Simulation summary

Pd₃PtZnCd (space group I4/mmm) by DFT (PBEsol) => incompressibility 178 GPa
WMo₂ReS₈ (space group Cm) by rev-vdW-DF2 => atomic volume 17.7 A^3/atom
ordered Al₀.₅Ga₀.₅GeSe (space group P2/m) by r2SCAN+rVV10 => formation enthalpy -0.51 eV per atom
CsCeCuS₃ (space group Cmcm), Cs-site Rb, 16.7% Rb-doped by DFT (r2SCAN) => calculated widest DOS gap near the Fermi level EF 0.823 eV, calculated energy gap between occupied and unoccupied states 0.823 eV
β-lead dioxide (100) surface (space group P4₂/mnm), 12.5-Å-thick slab by DFT (LDA) => electron affinity (EA) 7.76 eV
Cd₂HgTe₃ (010) surface (space group Cc), 13.8-Å-thick slab by DFT (PBEsol) => electron affinity (EA) 4.27 eV
Zr₃Fe (100) surface (space group Cmcm), 8.1-Å-thick slab by hybrid DFT (HSE06) (remark: doubtful) => E_vac − EF 3.24 eV
NiCu₁₁Sn₄ (space group Pmm2) by HISS => average DOS within approximately ±0.4 eV of the Fermi level 0.213 states/eV per atom
CdHgS2 (space group I-42d), Zn substituting for Cd, 1 in 8 by PET-OMat-S (machine-learned potential) => ΔE_sub -0.24 eV
BaPtPdIn₂ (space group P4/nmm) by OFR2 (remark: doubtful) => average DOS within approximately ±0.2 eV of the Fermi level 0.623 states/eV per atom
Ti₃Ni₄As₄ (space group I-42m), neutral Ti vacancy (site 2 of 2), 33 atoms per supercell, pure elements as reference by r2SCAN+rVV10 (remark: doubtful: it includes the strain energy of another functional's geometry) => energy of formation 3.87 eV
L12 Ni₃Sn (space group Pm-3m), Sn-site Ag, 1 of 8 replaced by SCAN+rVV10 => ΔE_sub 2.19 eV
La₂LuScO₆ (11-20) surface (space group P3m1), 3.7-Å-thick slab by DFT (r2SCAN) => electron affinity (EA) 0.94 eV
delafossite ScCuO₂ (space group R-3m) by hybrid DFT (HSE06) => cell length a 3.223 angstrom, cell length c 17.05 angstrom, calculated density 4.563 g cm⁻³, mean nearest-neighbor separation 1.903 angstrom, min. internuclear distance 1.832 angstrom [measured: a = 3.216, c = 17.089 Å (diffraction)]
TaMo3Ge7Si (space group Pm), Hf substituting for Mo (next to 9 Ge), 1 in 6 by hybrid DFT (HSE06) => average DOS within approximately ±0.4 eV of the Fermi level 0.258 states/eV per atom
Mg3Pb5S7Se (space group Cm) by DFT (r2SCAN) => cell length a 6.954 angstrom, length of lattice vector b 4.015 angstrom, cell length c 27.07 angstrom